First-principles data

Ba2PbBi2 (Ibam) by GGA-PBEsol -> formation enthalpy -0.64 eV per atom
CaFeC (P4/nmm) by HSEsol -> near-Fermi-level density of states (DOS, window half-width ≈ 0.2 eV) 0.241 states/eV per atom
Mo2Co3Si (P63/mmc) by optB88-vdW -> near-Fermi-level density of states (DOS, window half-width ≈ 0.4 eV) 1.170 states/eV per atom
La4GeAsSe2 (P2/m) by PET-OMat-S (machine-learned potential) -> formation enthalpy -1.66 eV per atom
CaHF (P-43m) by WC -> optical transition energy (median) 8.330 eV
LuAsO4 (P4/nbm) by r²SCAN -> average volume per atom 11.2 Å3/atom [measured: LuAsO4 (I41/amd): volume 12.53 Å³/atom (diffraction)]
Co3PtCu2 (Amm2) by EAM (force field) -> isotropic shear modulus μ (Hill approximation) 55.99 GPa, VRH Young's modulus 151.6 GPa, Poisson's ratio (Voigt–Reuss–Hill average) 0.353, polycrystalline longitudinal elastic wave velocity vl 4.562 km/s, speed of sound (shear waves, polycrystal) 2.172 km/s, elastic Debye temperature θD 321.0 K
CuNbS3 (C2/m) by GGA-PBEsol -> average volume per atom 19.6 Å3/atom
Ti4CoRh (P4/mmm) by DFT-LDA (remark: doubtful: it includes the strain energy of another functional's geometry) -> formation enthalpy -0.48 eV per atom
Ni2N (P42/mnm) by GGA-PBEsol -> calculated energy gap 0.00 eV
BiInSe3 (R3m) by HSE06+D3 -> calculated minimum direct band gap 1.379 eV, hole conductivity effective mass (directional harmonic mean) 0.569 m₀
KVCl6 (F-43m), uniaxial strain ε = -1% along [111] by GGA-PBEsol (remark: doubtful) -> hole conductivity effective mass (directional harmonic mean) 1.491 m₀
KHF2 (P63/mmc), in the TlHF2 lattice by GGA-PBEsol -> calculated minimum direct band gap 6.389 eV
NbS (P-6m2) by optB88-vdW -> near-Fermi-level density of states (DOS, window half-width ≈ 0.2 eV) 0.651 states/eV per atom, average electron speed at the Fermi level 5.439 10⁵ m/s
K5PdAgO2 (P4/mmm), uniaxial strain ε = +2% along [001] by GGA-PBEsol -> strain energy per atom 1.919 meV/atom, uniaxial stress (tension positive) 1.121 GPa
Al2SeSCl2 (Pm), uniaxial strain ε = +1.2% along [010] by PET-OMAD-S+D3(BJ) (machine-learned potential) -> strain energy per atom 0.751 meV/atom, uniaxial stress (tension positive) 0.830 GPa
Sc2SeTe2 (R3m), +1.2% isotropic strain within the (0001) plane by rev-vdW-DF2 -> electron effective mass 0.53 m₀
Ti2Cu3 (P4/nmm), +3.6% isotropic strain within the (001) plane by BLYP -> calculated energy gap 0.00 eV
LaNiSb (P63/mmc), +3.6% biaxial strain in the (10-10) plane by r²SCAN -> near-Fermi-level density of states (DOS, window half-width ≈ 0.2 eV) 0.508 states/eV per atom, strain energy per atom 18.56 meV/atom, ⟨σ∥⟩ (tension positive) 3.529 GPa
HfW2CrN2 (P4mm) by r²SCAN+rVV10 -> near-Fermi-level density of states (DOS, window half-width ≈ 0.2 eV) 0.344 states/eV per atom
LaPt2P (Cmmm) by MS0 -> average volume per atom 19.1 Å3/atom
Ti2Mo5Co (Pmmm), uniaxial strain ε = +3% along [100] by GGA-PBEsol -> lattice constant a 3.205 angstrom, lattice constant b 4.334 angstrom, unit-cell parameter c 8.547 angstrom, theoretical density 8.873 g/cc, mean NN distance 2.626 angstrom, shortest Co–X distance (X in the first shell) 2.596 angstrom
CeLu2In3 (P4/mmm) by GGA-PBEsol -> average volume per atom 24.4 Å3/atom
InGa2B2Bi5 (R3m), +3.6% biaxial strain in the (0001) plane, other dimensions held by r²SCAN -> mean NN distance 2.601 angstrom, shortest In–X distance (X in the first shell) 2.889 angstrom, distance from indium to the furthest atom in its first coordination sphere 2.957 angstrom
Nb3VO10 (P1), -0.8% biaxial strain in the (001) plane by r²SCAN -> lattice constant a 4.794 angstrom, lattice constant b 5.472 angstrom, unit-cell parameter c 6.746 angstrom, theoretical density 5.058 g/cc, mean NN distance 1.817 angstrom, shortest Nb–X distance (X in the first shell) 1.777 angstrom
Pt4Ag3Sn (I4/mmm), +1.2% biaxial strain in the (110) plane by PET-OMAD-S (machine-learned potential) -> average volume per atom 16.2 Å3/atom
C18H4Cl4As4S4 (P-1) by r²SCAN+D3(BJ) -> lattice constant a 7.149 angstrom, lattice constant b 8.570 angstrom, unit-cell parameter c 9.898 angstrom, theoretical density 2.424 g/cc, mean NN distance 1.455 angstrom, shortest H–X distance (X in the first shell) 1.082 angstrom
ZnS (P3m1), +1% biaxial strain in the (10-10) plane by GGA-PBEsol -> hole conductivity effective mass (directional harmonic mean) 0.410 m₀, strain energy per atom 1.363 meV/atom, ⟨σ∥⟩ (tension positive) 1.372 GPa [measured: unstrained ZnS (wurtzite, P63mc): hole mass 0.6 m_e]
ZrSiC2 (Pmc21) by GGA-PBEsol -> formation enthalpy -0.11 eV per atom
ordered Cd0.5Zn0.5Se0.25Te0.75 (Amm2) by PET-OMat-S+D3(BJ) (machine-learned potential) -> isotropic shear modulus μ (Hill approximation) 16.86 GPa, VRH Young's modulus 45.04 GPa, maximum zone-centre phonon frequency ω_max of the modelled cell 188.1 cm-1, energy relative to the ordered Fmm2 structure 6.681 meV/atom, Poisson's ratio (Voigt–Reuss–Hill average) 0.336, polycrystalline longitudinal elastic wave velocity vl 3.462 km/s
ZnCd4Se2Te3 (Cm), on the lattice of ZnHg4Se2Te3 by GGA-PBEsol (remark: doubtful: the gap is so narrow that the bands may be inverted) -> hole conductivity effective mass (directional harmonic mean) 0.422 m₀
Au2CuPbSe4 (I-42m) by r²SCAN -> calculated energy gap 0.00 eV